| Formula | Symmetry | Case | Functional | Remark | Result | measured |
|---|---|---|---|---|---|---|
| AlSiCN | P3m1 | +1.5% (11-20) biaxial strain | HSE | - | calculated smallest valence-to-conduction band gap at the same k-point 5.032 eV | - |
| LaAlPAs | R3m | - | GGA-PBEsol | - | m<sub>e</sub>* 0.17 m0 | - |
| TaSnS3Te | P3m1 | - | r²SCAN+D3(BJ) | - | ρ<sub>calc</sub> 6.401 g/cm3; average nearest-neighbor distance 2.629 Å; a 3.423 Å; unit-cell edge length c 13.38 Å; ⟨d<sub>NN</sub>⟩ (Sn site, 6-fold coordination) 2.889 Å | - |
| BaSrIn | F-43m | - | r²SCAN | doubtful | electron-phonon mass enhancement parameter λ 0.348; electron mean free path λ (300 K) 4.024 nm | - |
| In2NAs | P-4m2 | - | PET-OMAD-S (machine-learned potential) | - | modulus of rigidity (Hill average) 27.16 GPa; Young's modulus (Voigt–Reuss–Hill average) 73.53 GPa; single-crystal elastic constant C11 128.0 GPa; single-crystal elastic constant C12 57.74 GPa; single-crystal elastic constant C13 73.58 GPa; single-crystal elastic constant C33 93.43 GPa | - |
| BaCa<sub>2</sub>PSb | P4mm | - | PET-OMAD-S+D3(BJ) (machine-learned potential) | - | average volume per atom 35.3 Å3/atom | - |
| Cd<sub>2</sub>AlNO<sub>2</sub> | Cmc2<sub>1</sub> | - | r²SCAN+D3(BJ) | doubtful | ε(0) 9.8 | - |
| AgLiCdSiS4 | I-4 | - | GGA-PBEsol | - | bulk modulus 54 GPa | - |
| KBiF6 | P312 | - | PET-MAD-S 1.6 (machine-learned potential) | without LO-TO splitting | top zone-centre optical mode 556 cm-1 | - |
| Li<sub>4</sub>Ag<sub>3</sub>AuS<sub>4</sub> | C2/m | - | GGA-PBEsol | - | ε(0) 9.2 | - |
| L21 TiCu<sub>2</sub>Al | - | +1.6% (001) biaxial strain | r²SCAN | - | average volume per atom 13.5 Å3/atom | unstrained TiCu2Al (Fm-3m): volume 13.66 Å³/atom (diffraction) |
| AlB<sub>2</sub>N<sub>3</sub> | Cmc2<sub>1</sub> | under 12 GPa | r²SCAN | - | average volume per atom 7.0 Å3/atom | - |
| RbNa<sub>2</sub>TeH | P4/mmm | - | r²SCAN | - | heat of formation -0.71 eV atom⁻¹ | - |
| MgZr3 | I4/mmm | - | HSE | - | average volume per atom 22.5 Å3/atom | - |
| CsNbO<sub>3</sub> (cesium niobate) | P4mm | - | MACE-MPA-0 (machine-learned potential) | - | modulus of rigidity (Hill average) 19.67 GPa; Young's modulus (Voigt–Reuss–Hill average) 52.93 GPa; single-crystal elastic constant C11 96.83 GPa; single-crystal elastic constant C12 86.39 GPa; single-crystal elastic constant C13 35.91 GPa; single-crystal elastic constant C33 57.08 GPa | - |
| K<sub>2</sub>RuO<sub>2</sub>F | P-3m1 | - | r²SCAN | - | ρ<sub>calc</sub> 4.555 g/cm3; average nearest-neighbor distance 2.328 Å; a 3.271 Å; unit-cell edge length c 9.060 Å; ⟨d<sub>NN</sub>⟩ (Ru site, 6-fold coordination) 2.103 Å | - |
| BaPtZn<sub>2</sub>Ge | I4mm | - | HSE | - | average volume per atom 21.5 Å3/atom | - |
| Rb<sub>2</sub>Ca<sub>2</sub>SbBi | P4mm | - | r²SCAN+D4 | - | average volume per atom 41.6 Å3/atom | - |
| LaRu<sub>2</sub>B<sub>2</sub> | I4/mmm | - | PBEsol+DMFT | - | largest long-lived d-shell local moment in the paramagnetic state 0.073 μ_B; largest instantaneous d-shell magnetic moment 1.485 μ_B; quasiparticle mass enhancement 1.071 | - |
| Ca<sub>2</sub>IrRhAg | Cm | - | HSE | - | average volume per atom 21.4 Å3/atom | - |
| In<sub>2</sub>GaP<sub>3</sub> | P3m1 | -2.25% (0001) biaxial strain | PET-OMat-S (machine-learned potential) | - | total energy per atom referenced to zero strain 10.95 meV per atom; average in-plane stress (tensile positive) -3.269 GPa | - |
| ordered In<sub>0.5</sub>Al<sub>0.5</sub>As<sub>0.25</sub>Sb<sub>0.75</sub> | Pmm2 | - | LDA | - | average volume per atom 29.3 Å3/atom | - |
| MgPd<sub>5</sub> | Cmmm | (001) biaxial strain, ε<sub>∥</sub> = +2.4%, ε<sub>⊥</sub> = 0 | rMS-RPBEl | - | DOS near E<sub>F</sub> (about ±0.2 eV) 1.060 states/eV per atom; total energy per atom referenced to zero strain 16.66 meV per atom; average in-plane stress (tensile positive) 6.884 GPa | - |
| Ta3AlC2 | P63/mmc | at 4 GPa | PET-MAD-S 1.6 (machine-learned potential) | - | average volume per atom 12.9 Å3/atom | Ta3AlC2 (P63/mmc) at ambient pressure: volume 13.32 Å³/atom (293 K, diffraction) |
| MgGa<sub>2</sub>Se<sub>3</sub>Te | P1 | uniaxially strained by +1.5% along [010] | vdW-DF2 | - | total energy per atom referenced to zero strain 0.651 meV per atom; uniaxial normal stress (compression negative) 0.459 GPa | - |
| TiMoAl<sub>4</sub> | Amm2 | - | GGA-PBEsol | - | average volume per atom 15.2 Å3/atom | - |
| Ag<sub>2</sub>PtCuAl<sub>2</sub> | C2 | - | PET-OMat-S (machine-learned potential) | doubtful: the cells may differ in a second way, such as a distortion that only some of them made, so their differences needn't come from the stated change | average volume per atom 15.7 Å3/atom | - |
| Ga5N3O3 | Pmm2 | - | HSE | - | average volume per atom 12.4 Å3/atom | - |
| ordered RhAsSe<sub>0.75</sub>S<sub>0.25</sub> | Cm | - | HSE | - | average volume per atom 17.6 Å3/atom | - |
| LaCu2Al3 | P6/mmm | - | r²SCAN | - | ρ<sub>calc</sub> 5.466 g/cm3; average nearest-neighbor distance 2.677 Å; a 5.449 Å; unit-cell edge length c 4.099 Å; ⟨d<sub>NN</sub>⟩ (Cu site, 6-fold coordination) 2.583 Å | - |
| IrGe | P2<sub>1</sub>3 | - | HSE | - | bulk modulus 239 GPa | - |
| Sc<sub>3</sub>Ir<sub>2</sub>In<sub>3</sub> | P-62m | - | LDA | - | average volume per atom 18.8 Å3/atom | - |